Computed values

[HSE06@PBE] zinc-blende SnC (F-43m), (110) surface, 7.2 Å film, hydrogen-capped: ionisation energy = 5.05 eV
[PBE] MgCd2SeTe2 (P3m1, No. 156), (11-20)-oriented surface, 6.8 Å film: ionisation energy = 5.49 eV
[PBE+D2] ordered Sc0.5In0.5N (P4/mmm, No. 123), (110)-oriented surface, 11.4 Å film: ionisation energy = 3.76 eV
[r2SCAN+D4] α-Al2O3, (0001)-oriented surface, 4.4 Å film: ionisation energy = 5.84 eV
[PBE0@PBE] m-ZrO2, (010)-oriented surface, 10.5 Å film: ionisation energy = 5.22 eV
[PBE] Cd2PCl (P3m1, No. 156), (11-20)-oriented surface, 8.6 Å film: ionisation energy = 5.19 eV
[LDA] Zn2SSe (R3m), (11-20) surface, 7.9 Å film: ionisation energy = 6.02 eV
[LDA] HfSSe (P3m1, No. 156), 2D slab, 3 layers (remark: doubtful): ionisation energy = 6.10 eV
[PBEsol] Pb6SSe2Te3 (C2/m, No. 12), (010)-oriented surface, 19.9 Å film: ionisation energy = 4.65 eV
[PBE+D3(BJ)] ordered Bi2Se0.5Te2.5 (Pm, No. 6), 2D slab, 2 layers (remark: doubtful): ionisation energy = 5.24 eV
[rev-vdW-DF2] YPbPS (P4/mmm, No. 123), (110)-oriented surface, 8.7 Å film: ionisation energy = 3.41 eV
[PBE0@PBE] zinc-blende GaP (F-43m), (110) surface, 11.5 Å film: ionisation energy = 6.09 eV [measured: ionisation energy 6.01 eV ((110) face)]
[PBE+D3(BJ)] ordered W0.5Mo0.5S2 (C2/m, No. 12), 2D slab, 2 layers: ionisation energy = 5.37 eV
[rev-vdW-DF2] ordered Sn0.5Ge0.5Se (P2_1/m, No. 11), 2D slab, 1 layer: ionisation energy = 4.96 eV
[PW91] Ga3SbTe6, 2D slab (remark: doubtful): ionisation energy = 4.92 eV
[PBEsol] Sr2NI (R-3m, No. 166), (11-20)-oriented surface, 5.9 Å film: ionisation energy = 2.82 eV
[PBE] anatase-type SnO2 (I4_1/amd, No. 141), (110)-oriented surface, 4.3 Å film: ionisation energy = 6.12 eV [measured: SnO2 (P42/mnm): ionisation energy 7.9 eV (valence band maximum relative to vacuum)]
[PBE+D3(BJ)] Hf2SnS6 (C2/m, No. 12), 2D slab, 2 layers: ionisation energy = 6.52 eV
[PBEsol] SrS, (110)-cut slab, about 8 Å thick, with Sn for the outermost Sr: ionisation energy = 5.23 eV
[r2SCAN+rVV10] Ge3Si (P63mc), (10-10) surface, 13.9 Å film, hydrogen-capped: ionisation energy = 4.52 eV
[r2SCAN] Hf2S2TeSe, 2D slab: ionisation energy = 5.22 eV
[PBEsol] rock-salt MgSe, (110)-oriented surface, 7.8 Å film: ionisation energy = 5.10 eV
[PBEsol+D3(BJ)] Si2CGe (Cm, No. 8), (010)-oriented surface, 3.4 Å film: ionisation energy = 4.85 eV
[PBE] Ga2Al2P3As (Cm, No. 8), (010)-oriented surface, 7.9 Å film: ionisation energy = 5.47 eV